Q: What does HSE12s+SOC give for C11H12FIN4O3 [P1] (at 2 GPa)?
A: The calculated VBM–CBM gap is 3.69 eV.

Task: estimate the mTASK result for Pb2Mg2SSe3 [P3m1].
Answer: calculated VBM–CBM gap 2.62 eV

Q: What does HSE06 give for KHfTe2 [R3m]?
A: The calculated VBM–CBM gap is 0.00 eV.

Task: estimate the HSE03 result for Ba4PdCuZn2 [P-6m2].
Answer: calculated VBM–CBM gap 0.00 eV

Task: estimate the MS0 result for PtSnSe3 [C2/m] (strained +1.8% in shear between [100] and [010]).
Answer: calculated VBM–CBM gap 1.02 eV

Task: estimate the HSE06 result for CaMn7O12 [Im-3] (remark: not the ground state).
Answer: calculated VBM–CBM gap 0.00 eV

Task: estimate the B1WC result for Cs3NaS4 [Immm].
Answer: calculated VBM–CBM gap 2.41 eV

Task: estimate the M06-SX result for MgSn2Br6 [C2/m].
Answer: calculated VBM–CBM gap 3.43 eV

Task: estimate the HSEsol result for Ba8Cu3Ag3Zn2 [P1].
Answer: calculated VBM–CBM gap 0.00 eV

Task: estimate the PBEsol result for ordered In0.875Al0.125Sb [Amm2] (uniaxially strained by -2% along [010]).
Answer: calculated VBM–CBM gap 0.00 eV

Task: estimate the PBEsol result for B2 TaRu [Pm-3m].
Answer: calculated VBM–CBM gap 0.00 eV

Task: estimate the rVV10 result for C6HF2N3O6 [C2] (at 1.5 GPa).
Answer: calculated VBM–CBM gap 2.41 eV

Task: estimate the r²SCAN result for AgCo4NiGa2 [R-3m].
Answer: calculated VBM–CBM gap 0.00 eV

Task: estimate the HSE06 result for V4CoNi3Si4 [Pmm2] (at 8 GPa).
Answer: calculated VBM–CBM gap 0.00 eV

Q: What does r²SCAN give for Ta2CrFeRu2 [C2/m] (uniaxially strained by +4.5% along [100]) (remark: doubtful)?
A: The calculated VBM–CBM gap is 0.00 eV.

Task: estimate the r²SCAN result for AgAlS2 [Amm2] (at the lattice parameters of AgAlSe2) (remark: doubtful: a control may not isolate what it is meant to, or may not be quite as described).
Answer: calculated VBM–CBM gap 0.85 eV
In experiments on AgAlS2 (I-42d), the band gap is 3.19 eV (the energy of the direct band-edge exciton, at 300 K, by thermoreflectance spectroscopy, on a single crystal).

Q: What does HSE06 give for CoRhAs2 [Pmn21]?
A: The calculated VBM–CBM gap is 0.00 eV.

Q: What does HSE06 give for Sr2La2NiW2O12 [R-3m] (at 10 GPa)?
A: The calculated VBM–CBM gap is 3.82 eV.

Task: estimate the vdW-DF3-opt1 result for Pd3In [Pm-3m] (uniaxially strained by +0.8% along [111]).
Answer: calculated VBM–CBM gap 0.00 eV

Q: What does PBEsol give for Co2PdSi2 [P4/mbm] (+1.2% biaxial strain in the (100) plane)?
A: The calculated VBM–CBM gap is 0.00 eV.

Q: What does LDA+SOC give for CaPtPd2 [P4/mmm]?
A: The calculated VBM–CBM gap is 0.00 eV.

Task: estimate the HSE06 result for stannite Cu2HgSiTe4 (at 2 GPa).
Answer: calculated VBM–CBM gap 0.93 eV

Q: What does RS-DDH give for C6H4F4Br2Bi2 [P-1]?
A: The calculated VBM–CBM gap is 2.27 eV.

Task: estimate the HSE06 result for NbSn2 [P6422].
Answer: calculated VBM–CBM gap 0.00 eV
In experiments on NbSn2 (Fddd), the band gap is 0 eV (a metal, no gap).